According to PBE, ZrSi4CGe4 [Imm2] has a density of electronic states g(E) within roughly 0.2 eV on either side of the Fermi level of 0.307 states/eV per atom.
According to PBE, γ-silicon nitride [No. 227] (pressurized to 6 GPa) (remark: doubtful) has a reciprocal of the direction-averaged inverse hole effective mass of 0.780 mₑ.
At the PBE+D3(BJ) level, trigonal ordered In$_{0.25}$Ga$_{0.75}$Se [No. 156] (under uniaxial strain of -1.2% in the [11-20] direction) shows a mean atomic volume of 25 Å³ per atom.
At the SevenNet-l3i5+D3(BJ) (machine-learned potential) level, trigonal ordered GaSe$_{0.75}$S$_{0.25}$ [No. 156] (under biaxial strain of -1.2% in the (0001) plane) shows a wavenumber of the lowest-lying optical phonon at the Brillouin zone centre (negative if imaginary) of 16.86 cm-1.
According to LDA, tetragonal cesium tetrafluoroaluminate [No. 119] has a bulk modulus of 33 GPa.
According to PBEsol, monoclinic Co$_2$AgCu [No. 10] (under biaxial strain of +2.25% in the (001) plane) has a density of electronic states g(E) within roughly 0.2 eV on either side of the Fermi level of 1.102 states/eV per atom, an average electron speed at the Fermi level of 2.842 10⁵ m/s, a spin polarization ratio near the Fermi energy of -71.40 %, a highest spin magnetic moment among all atomic sites of 1.700 μB and an average in-plane stress (tensile positive) of 7.530 GPa.
According to PBE, monoclinic Cu$_2$PbO$_2$ [No. 15] has a calculated band gap of 0.7 eV. Measurements on it find a band gap of 1.7 eV (powder, optical measurement).
At the PBEsol level, orthorhombic NiCuAl$_2$ [No. 44] shows a maximum distance from Ni to its first-shell neighbors of 2.793 Å.
At the rSCAN level, an ultrathin sheet of molybdenum ditelluride shows an electron affinity (EA) of 4.0 eV.
According to r²SCAN+D4, Li2Au3F6 [C2/m] (remark: doubtful: the average over energy may be far from the value at the Fermi level itself, and can even change the other way) has a density of electronic states g(E) within roughly 0.4 eV on either side of the Fermi level of 0.385 states/eV per atom.
At the HSE06@PBE level, cubic K$_2$AgInF$_6$ [No. 225] shows a calculated band gap of 3.4 eV.
At the r2SCAN level, tetragonal LaRu$_2$Si$_2$ [No. 139] shows a calculated band gap of 0.0 eV. In experiments on it, the band gap is 0 eV (ThCr2Si2 type, a metal, no gap).
At the r2SCAN level, monoclinic CuGaW$_2$O$_8$ [No. 3] (under uniaxial strain of -2.4% in the [001] direction) shows a maximum distance from Cu to its first-shell neighbors of 2.253 Å and an avg. transverse strain ε$_T$ of 0.870 %.
At the rVV10 level, monoclinic Ga$_3$Nb$_3$N$_8$ [No. 6] (under biaxial strain of +2% in the (100) plane) shows a calculated band gap of 1.6 eV.
At the LDA level, monoclinic PdCrO$_2$ [No. 12] (under uniaxial strain of +3% in the [010] direction) (remark: doubtful: the average over energy may be far from the value at the Fermi level itself, and can even change the other way) shows a density of electronic states g(E) within roughly 0.4 eV on either side of the Fermi level of 0.377 states/eV per atom.
At the MS2 level, monoclinic Zn$_{10}$SSe$_8$Te [No. 8] (remark: doubtful: it includes the strain energy of another functional's geometry) shows an enthalpy of formation of -0.6 eV/atom.
According to PBEsol, orthorhombic InGaTlSb$_3$ [No. 44] (remark: doubtful) has a density of electronic states g(E) within roughly 0.2 eV on either side of the Fermi level of 0.049 states/eV per atom.
At the LDA level, hexagonal Mg$_2$Bi [No. 191] shows an elastic stiffness constant C$_{11}$ of 59.01 GPa, an elastic stiffness constant C$_{12}$ of 42.23 GPa, an elastic stiffness constant C$_{13}$ of 33.65 GPa, an elastic stiffness constant C$_{33}$ of 44.59 GPa and an elastic stiffness constant C$_{44}$ of -0.34 GPa.
At the LDA level, rock-salt KBr [Fm-3m] shows a Poisson's ratio (Voigt–Reuss–Hill average) of 0.298, a longitudinal acoustic velocity (polycrystalline average) of 3.333 km s⁻¹, a v$_t$ (polycrystal) of 1.788 km s⁻¹ and a Debye temperature derived from elastic moduli of 187.1 K. Experiment gives it a Poisson's ratio of 0.276 (298 K, adiabatic, Hill average of single-crystal elastic constants, ultrasonic), a longitudinal speed of sound of 3.08 km/s (at 298 K), a transverse speed of sound of 1.685 km/s (NaCl structure, polycrystal, derived from elastic constants and density, VRH average) and a Debye temperature of 177 K (representative value).
At the PBE level, face-centered cubic molybdenum shows a density of electronic states g(E) within roughly 0.2 eV on either side of the Fermi level of 1.207 states/eV per atom and an average electron speed at the Fermi level of 5.608 10⁵ m/s.
According to PET-MAD-S 1.6 (machine-learned potential), gallium phosphide has a mean atomic volume of 20 Å³ per atom. When it is measured, the volume is 20.24 Å³/atom (diffraction).
At the HSE06@PBE level, trigonal In$_2$Ga$_2$Se$_3$Te [No. 156] shows a calculated band gap of 0.7 eV.
At the optB88-vdW level, monoclinic W$_4$Hf$_3$Si$_5$ [No. 8] shows a mean atomic volume of 17 Å³ per atom.
At the revPBE level, rhombohedral VAlO$_3$ [No. 148] (under biaxial strain of -1.5% in the (0001) plane) (remark: doubtful: the average over energy may be far from the value at the Fermi level itself, and can even change the other way) shows a density of electronic states g(E) within roughly 0.2 eV on either side of the Fermi level of 0.450 states/eV per atom.
At the PBEsol level, monoclinic CuAl$_3$ [No. 12] (under uniaxial strain of -1.2% in the [100] direction) shows a maximum distance from Cu to its first-shell neighbors of 2.809 Å and an avg. transverse strain ε$_T$ of 0.491 %.
At the PBE level, SrPbTiSnO6 [P42/mmc] shows a mean atomic volume of 13 Å³ per atom.
According to PBE, monoclinic Hf$_5$Zr$_2$N$_7$ [No. 12] has a density of electronic states g(E) within roughly 0.4 eV on either side of the Fermi level of 0.308 states/eV per atom.
According to rSCAN, an ultrathin sheet of ordered Sn$_{0.25}$Ge$_{0.75}$Se (+0.8% in-plane biaxial strain) (remark: doubtful: it relaxed to a cell whose proportions differ from the given one's by over 8%) has a CBM effective mass of 0.56 mₑ.
At the PBE level, TiGeO4 [F-43m] shows a unit cell dimension a of 8.220 Å, a theoretical density of 2.207 g/cm3 and a mean nearest-neighbour distance of 1.761 Å.
According to PET-OMAD-S (machine-learned potential), trigonal In$_2$GaAs$_2$Sb [No. 156] (+1.8% shear, axes [1-100] and [0001]) has an energy relative to the unstrained structure of 0.557 meV/atom and a shear stress σ$_s$ of 0.354 GPa.
According to PBE, rhombohedral yttria [No. 167] (under biaxial strain of +0.75% in the (0001) plane) has a strain perpendicular to the (0001) plane of -0.730 %.
According to PBEsol, MgInAlO4 [R3m] (at 4.5 GPa) has a relative volume variation of -2.514 %.